Calculated properties

PBEsol gives InAl3As4 in P-43m (+1.6% uniaxial strain along [001]) (remark: without LO-TO splitting) a highest phonon wavenumber at q = 0 (without LO–TO splitting) of 361 cm^-1.

PET-OMat-S (machine-learned potential) gives intermetallic MoCu6Al in P4/mmm, no. 123 (remark: without LO-TO splitting) a highest phonon wavenumber at q = 0 (without LO–TO splitting) of 309 cm^-1.

LDA gives CCuNTe in R3m, no. 160 an average volume per atom of 21.8 Å^3/atom.

HSE06 gives Mn2FeZn in P4/mmm (remark: doubtful: the cell isn't fully relaxed) a magnetization M of 2.68 μB per atom.

r²SCAN+D3(BJ) predicts that InSiTe3 in P-31m (+2.4% biaxial strain in the (0001) plane) (remark: without LO-TO splitting) has a highest phonon wavenumber at q = 0 (without LO–TO splitting) of 487 cm^-1.

optB88-vdW predicts that intermetallic CoAuAgIn2 in P3m1, no. 156 has a calculated band gap of 0.00 eV.

EV93 predicts that FNa3Te in Pm-3m, no. 221 (+2.4% [111] uniaxial strain) has a calculated band gap of 2.87 eV.

PBEsol gives scandium indium aluminum nitride (Sc2InAlN4) in P2/m, no. 10 a static dielectric constant ε0 of 48.7.

PBEsol0 gives AlAs2In2Sb in Cm, no. 8 a calculated smallest direct gap of 1.298 eV.

r²SCAN predicts that wurtzite BP (+0.8% [11-20] uniaxial strain) has an energy relative to the unstrained structure of 0.918 meV/atom and an axial stress under uniaxial loading (tensile positive) of 3.303 GPa.

MACE-MPA-0 (machine-learned potential) gives cubic perovskite FeO3Sr (+1.5% [001] uniaxial strain) an average volume per atom of 12.1 Å^3/atom.

PBEsol gives calcium zirconium oxide (Ca2Zr3O8) in C2/m, no. 12 an electron band mass of 1.04 m₀.

PBEsol gives zinc zirconium lead oxide (ZnZrPbO5) in P-1, no. 2 (remark: doubtful) a directional harmonic mean hole mass ⟨1/mh*⟩⁻¹ of 2.255 m₀.

LDA gives rocksalt SeSn (+2.4% [110] uniaxial strain) an average volume per atom of 25.7 Å^3/atom. As measured, unstrained SeSn (Fm-3m) has a volume of 27.27 Å³/atom (diffraction).

MACE-MPA-0+D3(BJ) (machine-learned potential) gives AlB2GaN4 in Amm2, no. 38 (remark: without LO-TO splitting) a highest phonon wavenumber at q = 0 (without LO–TO splitting) of 877 cm^-1.

r²SCAN predicts that intermetallic CaMgZn2Al in I-4m2, no. 119 (under biaxial strain of -1.5% in the (001) plane) (remark: doubtful) has an energy relative to the unstrained structure of 2.711 meV/atom.

r²SCAN+D3(BJ) predicts that PtTe in R-3m (+0.8% biaxial strain in the (0001) plane) has a lattice parameter a of 3.987 Å, a c of 20.00 Å, a density of 11.68 g/cc, a mean NN distance of 2.605 Å, a shortest Pt nearest-neighbour distance of 2.605 Å and a largest Pt–ligand distance in the first coordination shell of 2.731 Å. Experiment gives unstrained PtTe (ZrCl-type rhombohedral, R-3m) a = 3.961, c = 19.815 Å (200 K, hexagonal setting, single crystal x-ray diffraction).

PBEsol predicts that cadmium mercury sulfide (CdHgS2) in P-4m2, no. 115 (superlattice, 1/1 stacking) has an average volume per atom of 25.0 Å^3/atom.

PBEsol predicts that C5GeSi5Sn in P3m1, no. 156 (under biaxial strain of -0.8% in the (0001) plane) (remark: without LO-TO splitting) has a highest phonon wavenumber at q = 0 (without LO–TO splitting) of 873 cm^-1.

r²SCAN+D3(BJ) predicts that vanadium telluride (VTe2) in P-3m1, no. 164 ([1-100]–[0001] shear strain: +1.2%) (remark: doubtful: the cells may be in different spin or electronic states, so their differences needn't come from the stated change) has a DOS near EF (about ±0.2 eV) of 0.664 states/eV per atom, a mean magnitude of the group velocity on the Fermi surface of 2.581 10⁵ m/s, a degree of spin polarisation around EF of 70.03 %, a largest on-site spin moment of 1.640 Bohr magnetons, an energy relative to the unstrained structure of -0.855 meV/atom and a shearing stress of 0.106 GPa.

r²SCAN gives CdHg3Se4 in P-43m a density of 7.247 g/cc, a mean NN distance of 2.669 Å, a lattice parameter a of 6.180 Å, an average distance d_avg from Cd to the 4 nearest atoms of 2.661 Å and an average distance d_avg from Hg to the 4 nearest atoms of 2.681 Å.

PET-OMat-S (machine-learned potential) predicts that ellisite (AsS3Tl3) has a heat of formation of -0.32 eV/atom.

PBEsol gives cesium chloride (CsCl2) in I4/mmm, no. 139 (-1% [100] uniaxial strain) an average volume per atom of 37.4 Å^3/atom.

r²SCAN gives C2GeSi in P-4m2, no. 115 (under 2 GPa pressure) a calculated smallest direct gap of 2.165 eV.

r²SCAN+D3(BJ) predicts that HNaTe in P21/m, no. 11 (remark: doubtful) has a directional harmonic mean hole mass ⟨1/mh*⟩⁻¹ of 0.566 m₀.

GFN1-xTB (tight binding) predicts that rocksalt AsIn in Fm-3m, no. 225 ((001) plane strained biaxially by +2%, remaining dimensions unchanged) (remark: without LO-TO splitting) has a highest phonon wavenumber at q = 0 (without LO–TO splitting) of 213 cm^-1. Experiment gives unstrained AsIn (F-43m) a highest zone-centre phonon of 216.3 cm⁻¹ (Raman line scan).

PBEsol gives iron silicide (Fe2Si) in P-3m1, no. 164 a DOS near EF (about ±0.2 eV) of 0.572 states/eV per atom, a degree of spin polarisation around EF of 54.58 % and a largest on-site spin moment of 2.552 Bohr magnetons.

PET-OMat-S (machine-learned potential) gives zirconium nickel silicide (ZrNiSi2) in P4/nmm, no. 129 an average volume per atom of 15.2 Å^3/atom.

PBEsol gives AlAs5B4 in R3m, no. 160 a C33 of 281.6 GPa, a C44 of 53.46 GPa, a Poisson's ratio (Voigt–Reuss–Hill average) of 0.235, an empirical Vickers hardness estimate of 11.10 GPa, a polycrystalline longitudinal sound velocity of 6.599 km s⁻¹ and a polycrystalline shear wave velocity of 3.884 km s⁻¹.

HSE06 gives In2PbBr6 in R3 a calculated band gap of 2.80 eV.

HSE06 predicts that cobalt aluminum silicide (Co2AlSi2) in P-3m1, no. 164 ((0001) plane strained biaxially by +3%, remaining dimensions unchanged) has a DOS near EF (about ±0.2 eV) of 0.246 states/eV per atom, an energy relative to the unstrained structure of 27.37 meV/atom and a ⟨σ∥⟩ (tension positive) of 11.42 GPa.

PBEsol gives Ba2CCl2N2 in C2/m, no. 12 (remark: doubtful: two programs disagree under PBEsol) a directional harmonic mean hole mass ⟨1/mh*⟩⁻¹ of 4.973 m₀.